Simulation summary

r2SCAN gives Li₅Ti₃O₈ (space group F222) a formation energy of -2.9 eV atom⁻¹.

r2SCAN predicts that NaLi₂NbO₄ (space group I4̄2m) has a formation energy of -2.5 eV atom⁻¹.

HSE06 predicts that Li₇Ag₅Se₆ (space group C2) has a calculated band gap E_g of 1.9 eV.

PBE predicts that Cu₂TiTe₃ (space group C2/m) has a net spin moment of 0.0 μB per atom.

PBE gives HoPt3 (space group Pm-3m) a volume per atom of 17 Å3/atom. Experimentally, it has a volume of 16.78 Å³/atom (diffraction).

r2SCAN gives Ta₂Os₂Si (space group P3̄m1) a volume per atom of 17 Å3/atom.

r2SCAN gives HfTi₂ (space group P6/mmm) a crystal binding energy relative to isolated atoms of 5.25 eV atom⁻¹.

r2SCAN predicts that LiV₃O₆ (space group R3) has a largest atom-resolved magnetic moment of 1.23 Bohr magnetons, a μ_0M_s of 0.49 T, a modulus of the electron spin polarization P(E_F) of 100 % and an energetic preference for ferromagnetism over the lowest-lying alternative ordering of 40 meV per magnetic atom.

PBE force theorem predicts that CuCr2O4 (space group I41/amd) (transition: Curie) has a θ_CW (magnetic force theorem) of 93 K. When CuCr2O4 (spinel) is measured, the Curie-Weiss temperature is -600 K.

PBE gives Nb₂Ru₃Ge₂ (space group R3m) a net spin moment of 0.0 μB per atom.

HSE06 predicts that CsSnF₃ (space group R3̄) has a calculated band gap E_g of 4.8 eV.

r2SCAN linear response, mean field predicts that CaReO₃ (space group R3̄c) has a mean-field T_N from linear-response exchange constants of 1187 K.

HSE06 gives TmNiSb (space group F-43m) (remark: 4f levels left out) a calculated band gap E_g of 0.4 eV. Experimentally, it has a band gap of 0.26 eV (polycrystal, 97% dense, Arrhenius fit of the intrinsic resistivity above 750 K).

r2SCAN predicts that PbZr₂O₆ (space group P2₁/c) has a formation energy of -2.8 eV atom⁻¹.

PBEsol's bands and phonons, by Fröhlich's formula predicts that antifluorite Na₂Po has a larger of the electron and hole Fröhlich coupling constants of 2.0.

r2SCAN gives orthorhombic SrCuO₂ a net spin moment of 0.0 μB per atom.

r2SCAN+rVV10 predicts that CaIn2P2 (space group P63/mmc) has a calculated E_g^dir of 1.10 eV.

r2SCAN predicts that CsTmCdTe3 (space group Cmcm) has a formation energy of -1.3 eV atom⁻¹.

r2SCAN predicts that La₃RhAu₅ (space group Amm2) has a mass density of 11.50 g/cc, a ΔE vs. competing phases of 34 meV/atom, a crystal binding energy relative to isolated atoms of 4.64 eV atom⁻¹ and a density of states at the Fermi level of 0.60 per eV per atom.

r2SCAN+rVV10 predicts that MgZnTe2 (space group I-42d) has a mass density of 4.66 g/cc, a ΔE vs. competing phases of 16 meV/atom and a crystal binding energy relative to isolated atoms of 2.89 eV atom⁻¹.

PBEsol gives Mg₄Ni₆SiP (space group R3̄m) a volume per atom of 13 Å3/atom.

r2SCAN predicts that LiAg₂VO₄ (space group I4̄2m) has a net spin moment of 0.0 μB per atom.

r2SCAN gives Hf₂Ni₃Be₁₄ (space group R3̄m) a calculated band gap E_g of 0.0 eV.

PBE0 gives NaMgAlF₆ (space group P321) a calculated band gap E_g of 10.4 eV.

r2SCAN+rVV10 predicts that CaSnO₂F₂ (space group P2₁/c) has a bulk modulus B_0 of 118 GPa.

r2SCAN+rVV10 gives Y3BiO4Cl4 (space group R3m) a shear modulus μ of 21 GPa and a Young's modulus of 53 GPa.

PBE gives V₂Si₂O₇ (space group C2/m) a mass density of 3.74 g/cc, a ΔE vs. competing phases of 126 meV/atom, a crystal binding energy relative to isolated atoms of 6.22 eV atom⁻¹ and a density of states at the Fermi level of 0.60 per eV per atom.

r2SCAN predicts that Mn₂SnSe₂S₂ (space group Cmmm) has a net spin moment of 0.0 μB per atom.

r2SCAN predicts that ZrMoB2 (space group Pmc21) has a bulk modulus B_0 of 236 GPa.

r2SCAN+rVV10 predicts that TlHgF₃ (space group Pnma) has a formation energy of -1.7 eV atom⁻¹.

r2SCAN+rVV10 predicts that RbTlAu₂I₄ (space group I422) has a net spin moment of 0.0 μB per atom.

PET-MAD corrected by r2SCAN gives CaZnF4 (space group I41/a) a magnitude of ΔV_fus/V of 5 % and a gravimetric heat of fusion L_f of 336 kJ/kg.